First-principles data

* Co2Ga2Ge (space group P-3m1): r2SCAN cell volume per atom 13 Å^3/atom
* indium tungsten oxide (In4WO5) (space group No. 14): r2SCAN+rVV10 cell volume per atom 16 Å^3/atom
* B1 chromium mononitride: r2SCAN cell volume per atom 9 Å^3/atom; vs experiment: volume 8.92 Å³/atom (diffraction)
* Ba2SiP4 (space group No. 122): LAK cell volume per atom 27 Å^3/atom
* β-vanadium oxyphosphate: r2SCAN cell volume per atom 12 Å^3/atom; vs experiment: volume 11.87 Å³/atom (diffraction)
* radium molybdenum oxide (Ra2MoO4) (space group No. 62): r2SCAN+U cell volume per atom 20 Å^3/atom
* SrBS3 (space group No. 2), without spin polarization: r2SCAN cell volume per atom 24 Å^3/atom
* MoNi2Cu (space group C2/m): r2SCAN cell volume per atom 12 Å^3/atom
* ZnGaPO (space group No. 4): r2SCAN+rVV10 cell volume per atom 16 Å^3/atom
* copper molybdenum oxide (Cu2MoO5) (space group No. 2): r2SCAN cell volume per atom 11 Å^3/atom
* Ga2V4S7 (space group C2/m): r2SCAN cell volume per atom 18 Å^3/atom
* niobium germanide (Nb3Ge5) (space group No. 5): r2SCAN cell volume per atom 16 Å^3/atom
* CuSc2O3(TeO3) (space group No. 61): r2SCAN+rVV10 cell volume per atom 12 Å^3/atom
* manganese aluminum zirconium oxide (MnAlZrO5) (space group No. 99): r2SCAN+U cell volume per atom 13 Å^3/atom
* iron scandium titanium oxide (FeScTiO5) (space group No. 2): r2SCAN+U cell volume per atom 11 Å^3/atom
* ScSb3Te6 (space group No. 164): r2SCAN+rVV10 cell volume per atom 31 Å^3/atom